Computed values

When NpH3 (space group P-3m1) (+3.6% biaxial strain in the (0001) plane) is calculated with LDA (remark: doubtful: the result may have an error that comes from the set-up or the analysis), the largest spin moment on one atom is 2.793 μB.

When MnS (space group P42/mnm) (at 5 GPa) is calculated with HSE06, the largest spin moment on one atom is 4.126 μB. As measured, MnS (α, Fm-3m) at ambient pressure has an ordered moment of 5 μB (for Mn, 4.2 K).

When RbNaRuF6 (space group P312) is calculated with LDA, the largest spin moment on one atom is 1.438 μB.

We ran AM05+U on tetragonal GdBi2O4Cl (space group P4/mmm, No. 123) ((001) in-plane biaxial strain of -3%) and found that its largest spin moment on one atom is 6.857 μB.

When monoclinic Ti3Se4 (space group C2/m, No. 12) is calculated with r2SCAN (remark: doubtful), the largest spin moment on one atom is 0.585 μB.

We ran r2SCAN on orthorhombic Ca2MnSe3 (space group Cmcm, No. 63) (collinear AFM, moments changing sign from one (001) plane to the next) and found that its largest spin moment on one atom is 4.271 μB and its energy relative to the ferromagnetic start is -21.42 meV per Mn atom.

We ran r2SCAN on rhombohedral MnNiTe (space group R3m, No. 160) (keeping the MnPdTe lattice) and found that its largest spin moment on one atom is 4.153 μB.

We ran TPSS on C10H24Cu2N4O8 (space group P-1) (remark: not the ground state) and found that its largest spin moment on one atom is 0.000 μB.

We ran PBEsol on monoclinic NaCrHfTe4 (space group Cm, No. 8) (collinear AFM, moments changing sign from one (110) plane to the next) and found that its largest spin moment on one atom is 2.924 μB and its energy relative to the ferromagnetic start is 22.55 meV per Cr atom.

We ran HSE03 on FeO (space group I4/mmm) (on the lattice of FeN) and found that its largest spin moment on one atom is 3.650 μB. In the lab, FeO (Fm-3m) shows an ordered moment of 4.03 μB (for Fe, for the composition Fe₀.₉₉O, at 8 K, by neutron diffraction, on a powder).

When tetragonal Ba2ScFeO6 (space group P4/mmm, No. 123) (up-up-down spin configuration) is calculated with r2SCAN, the largest spin moment on one atom is 2.759 μB.

We ran ωB97X on tetragonal O (space group P42/mnm, No. 136) (at 4.5 GPa) and found that its largest spin moment on one atom is 0.837 μB.

When Rb3ErV2O8 (space group P-3m1) is calculated with TM (remark: not the ground state), the largest spin moment on one atom is 2.935 μB.

We ran r2SCAN on tetragonal Ba2CuSi2O7 (space group P-421m, No. 113) (at 4 GPa) and found that its largest spin moment on one atom is 0.700 μB.

We ran PBEsol on tetragonal RbNa2MnO4 (space group I-4, No. 82) (keeping the RbNa2ReO4 lattice) and found that its largest spin moment on one atom is 1.590 μB.

When monoclinic CrMn2I6 (space group C2/m, No. 12) is calculated with HSE06, the largest spin moment on one atom is 4.543 μB.

When trigonal Ca2MnZnO2SeS (space group P3m1, No. 156) is calculated with PBEsol, the largest spin moment on one atom is 4.196 μB.

We ran revTPSS on VSnPtS6 (space group P3m1) and found that its largest spin moment on one atom is 1.220 μB.

We ran PBEsol+SOC on trigonal W2VTe4Se2 (space group P3m1, No. 156) and found that its largest spin moment on one atom is 0.901 μB and its largest orbital moment on one atom, in size is 0.009 μB.

We ran mBJ on orthorhombic MnCd7SeTe7 (space group Pmm2, No. 25) and found that its largest spin moment on one atom is 4.285 μB.

We ran r2SCAN on cubic WNi7 (space group Fm-3m, No. 225) (uniaxial strain ∥ [111]: +2.4%, transverse dimensions constant) (remark: doubtful) and found that its largest spin moment on one atom is 0.891 μB.

When monoclinic V2InO6 (space group C2/m, No. 12) is calculated with HSE06, the largest spin moment on one atom is 0.576 μB.

When Fe3N8 (space group R-3m) (spins 120° order) is calculated with LDA, the largest spin moment on one atom is 0.960 μB and the energy relative to the parallel start is 52.43 meV per Fe atom.

We ran HISS on orthorhombic KNp2S6 (space group Immm, No. 71) and found that its largest spin moment on one atom is 3.276 μB.

We ran WC on tetragonal GdSH (space group P4/nmm, No. 129) (at 4 GPa) and found that its largest spin moment on one atom is 6.945 μB.

When Ba4NiAsO8 (space group Cmmm) (on the lattice of Ba4NiSbO8) is calculated with PBEsol, the largest spin moment on one atom is 0.791 μB.

When tetragonal Cs2MnF5 (space group P4/mmm, No. 123) is calculated with LDA (remark: not the ground state), the largest spin moment on one atom is 3.543 μB, the magnetocrystalline anisotropy (positive for an easy axis) is 0.169 meV/atom, the magnetocrystalline anisotropy per volume (positive for an easy axis) is 1.382 MJ/m³ and the orbital moment of the most magnetic element is -0.024 μB.

When cubic GdVO3 (space group Pm-3m, No. 221) (keeping the PrVO3 lattice) is calculated with r2SCAN (remark: doubtful), the largest spin moment on one atom is 6.730 μB.

We ran MS1 on rhombohedral SrFeBi2O6 (space group R3, No. 146) (uniaxial strain ∥ [0001]: +3%, transverse dimensions constant) and found that its largest spin moment on one atom is 4.050 μB.

We ran r2SCAN on tetragonal Cu2CoHfSe4 (space group I-42m, No. 121) and found that its largest spin moment on one atom is 2.369 μB.

We ran PBE+U on CsScFe2F10 (space group Pmma) and found that its largest spin moment on one atom is 4.420 μB.

When post-perovskite Mn2O3 (space group Cmcm, No. 63) is calculated with HSE06, the largest spin moment on one atom is 4.520 μB. Experimentally, Mn2O3 (Pbca) has an ordered moment of 4.2 μB (for Mn, 2 K, neutron powder diffraction).